DFT results

With PET-OMat-S (machine-learned potential), we obtain for tetragonal PtCuAl₂ (space group P4mm) a B0 of 126 GPa.
With PBE+D3(BJ), we obtain for beta-SiC (remark: doubtful: it includes the strain energy of another functional's geometry) a formation energy from the elements of -0.3 eV/atom. Measurements on SiC (F-43m) find a formation enthalpy of -65.3 kJ/mol (β, cubic, 298 K).
With PBEsol, we obtain for tetragonal LaSi₂TaO₈ (space group I4̄m2) (at 7.5 gigapascals) (remark: without LO-TO splitting) a highest phonon wavenumber at q = 0 (without LO–TO splitting) of 1073 cm⁻¹.
Calculations on rhombohedral perovskite KNbO₃ with MACE-MPA-0+D3(BJ) (machine-learned potential) yield a ΔE (vs. P4mm phase) of -1.33 meV/atom.
With LDA, we obtain for Ge6SSe3Te2 (space group C2/m) a cell volume per atom of 22 Å^3/atom.
With PBE, we obtain for B20 NiSi (-1.5% axial strain in the [110] direction) a cell volume per atom of 11 Å^3/atom. Experiment gives unstrained NiSi (Pnma) a volume of 12.10 Å³/atom (diffraction).
With AM05, we obtain for cubic PtNiSi (space group F4̄3m) (at 20 gigapascals) a cell volume per atom of 13 Å^3/atom.
Calculations on hexagonal InTe (space group P6₃/mmc) (at 2 gigapascals) with PBE+D3(BJ) yield an elastic constant C44 of 13.72 GPa.